Simulation summary

Ca2OBr2 [P21/m] by HSE -> calculated VBM–CBM gap 5.32 eV
Mg2FeGaAl2O8 [Imm2, no. 44] by r2SCAN+U, from the elastic constants -> longitudinal sound velocity v_l (polycrystalline average) 8.86 km s⁻¹, transverse elastic wave velocity v_t of the polycrystalline material 4.92 km s⁻¹, θ_D from the elastic constants C_ij 758 K
HfTiSn2O6 [R3m] by HSE -> calculated min. direct gap 3.25 eV
low-temperature 2H-barium manganite by r²SCAN -> density 5.86 g cm⁻³, energy above the lowest-energy combination of other phases -30 meV/atom, cohesive energy of the solid 5.38 eV/atom; vs observed: BaMnO3 (β, hexagonal, P63/mmc): density 6.11 g/cm³ (X-ray density)
AgCdTiNbO6 [R3, no. 146] by HSE -> heat of formation -2.13 eV/atom
alpha-bismuth triborate by HSE -> calculated VBM–CBM gap 5.42 eV; vs observed: band gap 4.55 eV (single crystal)
NaSn2S4 [R-3m] by r²SCAN -> calculated VBM–CBM gap 0.00 eV
Cu4Mn13Al11Te32 [P-4, no. 81] by r2SCAN+rVV10 -> density 4.93 g cm⁻³, energy above the lowest-energy combination of other phases 33 meV/atom, density of states at the Fermi energy 0.24 per eV per atom
Cu3ZnMnS5 [R3m], wavelength: 555, thickness: 200 by r²SCAN -> lowest of the three principal plasma energies 0.87 eV, ω_p,mid/ω_p,max (principal values) 0.73, energy width ΔE of the transparent range above the lowest plasmon resonance 0.48 eV, reflectance at 555 nm 4 %, −Re(ε)/Im(ε) at a wavelength of 555 nm 0.00, lightness index L* 34
PtGeS [Pca2_1, no. 29] by r2SCAN+D4 -> mean atomic volume 16.9 Å^3/atom
K2NiF5 [P2_12_12_1, no. 19] by r2SCAN+U (remark: the magnetic order is undecided) -> magnetization M 0.00 μB per atom
BaW6Br11Cl3 [R3, no. 146] by r²SCAN -> heat of formation -0.95 eV/atom
Zr2Ru4SnGe [R-3m, no. 166] by r²SCAN -> density 10.13 g cm⁻³, energy above the lowest-energy combination of other phases 11 meV/atom, cohesive energy of the solid 6.11 eV/atom
Li2Sn2Te3 [R-3m] by r2SCAN+rVV10 -> shear modulus μ 24 GPa, modulus of elasticity 59 GPa
Gd3PSe3 [Pm-3m, no. 221], temperature: 300 by r²SCAN (remark: without scattering by spins) -> lattice contribution to the thermal conductivity at 300 K, maximized over direction (Boltzmann equation, r2SCAN functional) 5.75 W/mK, Tr(κ_L)/3 of the isotopically pure material at 300 K (BTE, r2SCAN functional) 5.84 W/mK, κ_lat along the a axis at 300 K from the phonon Boltzmann equation in r2SCAN 5.75 W/mK, b-axis lattice thermal conductivity at 300 K from the Boltzmann transport equation with r2SCAN 5.75 W/mK, κ_ph ∥ c (300 K, BTE, r2SCAN) 5.75 W/mK
ZrNb3O6 [P6_322, no. 182], (21-30) face by r²SCAN -> E_surf 1.55 J m⁻²
SnGeO4 [P2/c, no. 13], (111) face by r²SCAN -> E_surf 1.45 J m⁻²
TlAgZn2As2S6 [I222] by r²SCAN -> bulk elastic modulus 37 GPa
LuTa7O19 [P-6c2, no. 188] by r²SCAN -> magnetization M 0.00 μB per atom
2H Cu3Al martensite, (021) face by r²SCAN -> E_vac − E_F 4.71 eV
Y14N9S5 [R-3m, no. 166] by r²SCAN -> mean atomic volume 16.8 Å^3/atom
LaTiSbO6 [P312, no. 149], temperature: 300 by Boltzmann equation in PET-MAD, on a structure that the potential relaxed and DFT didn't -> coherence (tunnelling) conductivity normalised to total κ_L at 300 K (BTE, MLIP force constants) 4.69 %, MLIP-BTE ratio of four-phonon to total scattering for heat-conducting modes at T = 300 K 5.2 %, mean free path above which phonons carry half of the heat at 300 K (Boltzmann transport, machine-learned potential) 23.7 nm, a-axis lattice thermal conductivity at 300 K (BTE, machine-learned potential) 5.75 W/mK, κ_L along b at 300 K (BTE, MLIP) 5.75 W/mK, MLIP-based BTE lattice thermal conductivity along c at 300 K 4.81 W/mK
Sb2OSeS [P2_1/m, no. 11] by HSE06+D3 -> heat of formation -0.58 eV/atom
BiWO4F [P21/c] by r2SCAN+rVV10 -> mean atomic volume 14.9 Å^3/atom
Li2MgSnSe4 [I-4m2] by r2SCAN+rVV10 -> heat of formation -1.02 eV/atom
Cs4FeRuO6 [P2/c] by r2SCAN+U -> calculated VBM–CBM gap 0.88 eV
hexagonal ε-niobium nitride by r²SCAN -> mean atomic volume 10.7 Å^3/atom; vs observed: NbN (Fm-3m): volume 10.52 Å³/atom (diffraction)
Zr3GeN [Cmcm] by r²SCAN -> shear modulus μ 98 GPa, modulus of elasticity 245 GPa
MnRh2O4 [Fd-3m], (100) surface by r2SCAN+U -> ionization potential 4.30 eV
TlInSeS [R3m, no. 160], temperature: 300 by derived from AMSET without the carriers' screening of phonons (r2SCAN's bands fitted to HSE06's, with spin-orbit coupling), and from the phonons' Boltzmann equation (r2SCAN+rVV10) -> ZT at optimal n-type doping (T = 300 K, calculated κ_L) 0.17
Mg2PtGa [F-43m, no. 216], (331) face by r²SCAN -> E_surf 0.70 J m⁻²
CuPdO3 [P-1, no. 2] by r2SCAN+U -> mean atomic volume 10.5 Å^3/atom